When a substitutional Sn impurity at the P site (Sn_P) in GaIn3PSb3 (P1, no. 1) (1 of 4 replaced) is calculated with r²SCAN, the substitution energy is 1.10 eV.
When Ga3Re (P4_2/mnm, no. 136) is calculated with GGA-PBEsol, the volume is 18.3 Å³ per atom.
When Ta5Sb4 (I4/m) is calculated with r²SCAN, the volume is 21.1 Å³ per atom. In experiments on Ta5Sb4 (I4/m), the volume is 20.62 Å³/atom (293 K, diffraction).
We ran vdW-DF2 on a substitutional Se impurity at the S site (Se_S) (next to 2 Ba and 4 Sr) in Sr3BaS4 (Cmmm, no. 65) (1 of 16 replaced) and found that its theoretical widest gap near the Fermi level is 2.373 eV and its theoretical gap between filled and empty levels is 2.373 eV.
When ScY3Sb3Te (Amm2, no. 38) is calculated with r²SCAN, the density is 5.801 g/cm³, the mean distance to the nearest neighbour is 3.016 Å, the lattice constant a is 4.336 Å, the lattice constant b is 12.24 Å, the lattice constant c is 8.677 Å and the mean distance from Sc to its 6 nearest neighbours is 3.010 Å.
We ran HSE on Cu2PdAgHf2 (I4/mmm, no. 139) and found that its density of states within about 0.4 eV of the Fermi level is 0.295 states/eV per atom and its energy of mixing from HfPdCu and HfAgCu in the P4/mmm structure is -22.20 meV/atom.
When a (110) surface slab of Al2NiRh (thickness: approx. 12 Å) is calculated with HSE, the theoretical band gap is 0.00 eV.
We ran AM05 on the neutral Ca vacancy (V_Ca) in Ag2Mg4Ca (P4_2/mnm, no. 136) (28 atoms/cell) and found that its density of states within about 0.4 eV of the Fermi level is 0.401 states/eV per atom.